First-principles data

Q: What does HSE06 give for double perovskite Ba2MnWO6 (Fm-3m)?
A: The theoretical VBM–CBM gap is 3.33 eV.

Q: What does r2SCAN give for Ni3Si2 (Cmcm)?
A: The net spin moment is 0.00 Bohr magnetons per atom.

Task: estimate the the study of adsorption in BEEF-vdW (on RPBE's structures) result for A15 Mo3Ga(1 0 0) surface.
Answer: standard deviation σ_BEEF of the binding energy of adsorbed CO 0.15 eV

Task: estimate the r²SCAN+D4 result for rhombohedral Bi2Se3 (R-3m).
Answer: volume 29.4 Å^3/atom
In the lab, it shows a volume of 28.38 Å³/atom (diffraction).

Task: estimate the r2SCAN result for Ni14Pd2Si16C (#1) (non-spin-polarized).
Answer: volume 12.2 Å^3/atom

Task: estimate the r2SCAN result for HfZr2N2(1 0 1) surface (#12).
Answer: electron work function 2.86 eV

Task: estimate the r2SCAN result for the (11-22) surface of LaCo4B (P6/mmm).
Answer: electron work function 3.36 eV

Q: What does r2SCAN give for KAgZrS3 (#63)?
A: The enthalpy of formation is -1.34 eV atom⁻¹.

Task: estimate the r2SCAN result for HoMgNi(11-21) surface (#189) (non-spin-polarized).
Answer: E_surf 1.16 J/m²

Q: What does r2SCAN give for HfZr4N6 (#63)?
A: The enthalpy of formation is -1.84 eV atom⁻¹.

Q: What does the study of adsorption in BEEF-vdW (on RPBE's structures) give for the (110) surface of W2Si (I4/mcm) (slab: large)?
A: The BEEF-vdW ensemble uncertainty in the H adsorption energy is 0.07 eV.

Q: What does HSE06+MBD-FI (on r²SCAN+rVV10's structures) give for BiSnO2Cl (I4mm) (scheme: MBD-FI, parts: layers)?
A: The HSE06+MBD-FI exfoliation energy is 19.6 meV Å⁻².

Task: estimate the HSE06 result for Li23CuNb8O32 (#8).
Answer: volume 9.3 Å^3/atom

Q: What does r²SCANh give for Mg3Te2Se (Cc)?
A: The volume is 31.0 Å^3/atom.

Q: What does RPBE give for Ba3In4Bi4(1 2 1) surface (#71) (remark: relaxed again to a volume 10% larger than its try's)?
A: The oxygen adsorption energy calculated with the RPBE functional is -0.03 eV, the adsorption energy of CO calculated with the RPBE functional is -0.21 eV and the O adsorption energy minus CO adsorption energy (RPBE) is 0.18 eV.

Q: What does HSE06 give for zinc-blende BP (F-43m)?
A: The theoretical VBM–CBM gap is 1.95 eV.
Experiment gives it a band gap of 2.0 eV (298 K).

Q: What does r2SCAN give for VAu5 (#65)?
A: The site magnetic moment (max.) is 2.54 μB, the μ_0M_s is 0.00 T, the modulus of the electron spin polarization P(EF) is 0.00 % and the min(E_non-FM) − EFM is -42 meV per magnetic atom.

Task: estimate the r2SCAN result for Pd2Cu2H (#123) (remark: with most of the surface rearranged).
Answer: elongation of the Wulff shape 1.06, flatness of the equilibrium crystal shape 1, relative area of the most exposed facet family in the Wulff construction 46 %, weighted surface energy of the Wulff shape 1.35 J/m², E_form (5 nm NP) 0.027 eV atom⁻¹ and sphericity of the Wulff shape 0.95

Q: What does r²SCAN, against HSE06's band edges give for Mn on the Nb site (Mn_{Nb}) in SnNbO4 (#8)?
A: The donor transition level below the conduction band minimum is 0.84 eV, the acceptor level above the VBM is 1.24 eV and the energy separation between the deepest defect level and the nearest band edge is 0.84 eV.

Task: estimate the r2SCAN result for ScIrAs (#189).
Answer: volume 16.4 Å^3/atom

Task: estimate the r²SCAN+rVV10 result for BaGa4 (I4/mmm).
Answer: volume 22.0 Å^3/atom
Experimentally, it has a volume of 22.48 Å³/atom (diffraction).

Task: estimate the r2SCAN result for Cs3AuSn4 (#59).
Answer: net spin moment 0.00 Bohr magnetons per atom

Q: What does r2SCAN give for thortveitite-type Sc2Ge2O7 (C2/m)?
A: The elongation of the Wulff shape is 1.11, the flatness of the equilibrium crystal shape is 1.348, the relative area of the most exposed facet family in the Wulff construction is 42 %, the weighted surface energy of the Wulff shape is 1.11 J/m², the E_form (5 nm NP) is -2.645 eV atom⁻¹ and the sphericity of the Wulff shape is 0.90.

Q: What does HSE06 give for RbUCl6 (#148)?
A: The theoretical VBM–CBM gap is 3.73 eV.

Q: What does r²SCANh give for Cu16Hg6InGe8SbS32 (#8) (non-spin-polarized)?
A: The theoretical VBM–CBM gap is 0.29 eV.

Task: estimate the HSE06 result for SrNb8O14 (#55).
Answer: enthalpy of formation -2.63 eV atom⁻¹

Task: estimate the r2SCAN result for the (213) surface of Rh2ZrGa (I4/mmm).
Answer: E_surf 2.00 J/m²

Q: What does r2SCAN give for YPd4Au7 (#2)?
A: The modulus of rigidity is 35 GPa and the Young's modulus of elasticity is 97 GPa.

Task: estimate the r2SCAN result for scheelite-type silver pertechnetate (#88).
Answer: ρ 5.52 g/cc, decomposition energy (negative if stable) -155 meV per atom and E_coh 4.63 eV atom⁻¹

Task: estimate the r²SCAN+rVV10 result for Te3Se (#12).
Answer: ρ 6.48 g/cc, decomposition energy (negative if stable) 98 meV per atom, E_coh 2.47 eV atom⁻¹ and density of states at the Fermi level 0.51 per eV per atom

Q: What does r2SCAN give for PrRuSi(0 0 1) surface (#129)?
A: The E_surf is 0.52 J/m².

Q: What does r²SCAN+U give for NaV2O4 (#59)?
A: The O vacancy formation energy E_vac at the surface is 4.78 eV.